Calculations on Zn2ZrO4 (Fd-3m) with DFT (PBEsol) yield an energy of formation of -2.20 eV per atom.

With DFT (r2SCAN), we obtain for Li3Sb (Fm-3m) a lattice constant a of 6.537 Å, a density of 3.391 g/cm³, a mean distance to the nearest neighbour of 2.830 Å and a mean distance from Sb to its 8 nearest neighbours of 2.830 Å. In the lab, it shows a = 6.572 Å (β, BiF3 type, low-temperature phase, below 923 K) and a density of 3.29 g/cm³ (β).

Calculations on Cr3Si-type Nb3Rh with DFT-LDA yield a volume of 16.3 Å³ per atom. In the lab, it shows a volume of 16.73 Å³/atom (diffraction).

Calculations on Cs2HfCl4Br2 (C2/m) (+1% biaxial strain in the (100) plane) with DFT (PBEsol) yield a static permittivity of 8.2.

Calculations on CrFePt2 (I-4m2) with hybrid DFT (HSE06) yield an energy of formation of -0.44 eV per atom.

With SevenNet-0 (machine-learned potential), we obtain for CsMgAgSe2 (Cmme) an energy of formation of -0.97 eV per atom.

Calculations on Sc2In2GaN5 (R3m) with DFT (r2SCAN) (remark: doubtful) yield a mean lattice thermal conductivity at 300 K of 4.726 W/(m K), a lattice thermal conductivity along the c axis at 300 K of 3.170 W/(m K) and a mean lattice thermal conductivity at 300 K with a single isotope of each element of 4.732 W/(m K).

Calculations on Ca6Se5 (C2/m) with DFT (PBEsol) yield a shear modulus (Hill average) of 29.56 GPa, a Young's modulus (Hill average) of 72.51 GPa, a highest zone-centre vibration of the computed cell of 243.5 cm⁻¹, a Poisson's ratio (Hill average) of 0.226, a longitudinal speed of sound in a polycrystal of 4.859 km/s and a transverse speed of sound in a polycrystal of 2.890 km/s.